Simulation summary

Ag₃Sb (space group Pmm2, #25) by r2SCAN meta-GGA → bulk modulus 81 GPa
NiPt3Cu4 (space group Immm) by r2SCAN meta-GGA → bulk modulus 200 GPa
Ca₂Cu₃ (space group Immm, #71) by r2SCAN meta-GGA → bulk modulus 55 GPa
Mg(NO3)3 (space group Cc) by r2SCAN meta-GGA → bulk modulus 9 GPa
Pd₃P₂S₈ (space group P3̄m1, #164) by r2SCAN+rVV10 → bulk modulus 19 GPa; vs experiment: bulk modulus = 17 GPa (powder, synchrotron XRD in a diamond anvil cell)
SrHfTe₃ (space group C2/m, #12) by r2SCAN+rVV10 → bulk modulus 27 GPa
LaCo₂B₂N (space group I4/mmm, #139) by r2SCAN meta-GGA → bulk modulus 205 GPa
V₂C (space group Pnma, #62) by r2SCAN meta-GGA → bulk modulus 245 GPa
Sr₂NiRhSn₄ (space group Amm2, #38) by r2SCAN meta-GGA → bulk modulus 60 GPa
ScP₃O₉ (space group Cc, #9) by r2SCAN meta-GGA → bulk modulus 47 GPa
Cs4RuO4 (space group C2/m) by r2SCAN+rVV10 → bulk modulus 32 GPa
FrLi₂P (space group Pmmn, #59) by r2SCAN+rVV10 → bulk modulus 23 GPa
Zr2Pd3Au3 (space group R32) by r2SCAN meta-GGA → bulk modulus 170 GPa
Sn3TeSe2 (space group P-3m1) by r2SCAN+rVV10 → bulk modulus 53 GPa
MgCd3Te4 (space group P-43m) by r2SCAN+rVV10 → bulk modulus 42 GPa
YFeSi₃ (space group I4mm, #107) by r2SCAN meta-GGA → bulk modulus 128 GPa
ScAgAuAl (space group F-43m) by r2SCAN meta-GGA → bulk modulus 118 GPa
As₃Se₂ (space group R3̄m, #166) by r2SCAN+rVV10 → bulk modulus 42 GPa
CrAsSe₄ (space group C2/m, #12) by r2SCAN+rVV10 → bulk modulus 36 GPa
C₁₂H₁₂F₁₂ (space group P1̄, #2) by r2SCAN+rVV10 → bulk modulus 13 GPa
Y₄PTe₂S (space group P2/m, #10) by r2SCAN+rVV10 → bulk modulus 79 GPa
YMg₉Ag₃ (space group C2/m, #12) by r2SCAN meta-GGA → bulk modulus 53 GPa
Ti₂SiC (space group P6₃/mmc, #194) by r2SCAN meta-GGA → bulk modulus 175 GPa
Ti4RhPt3 (space group Pm) by r2SCAN meta-GGA → bulk modulus 182 GPa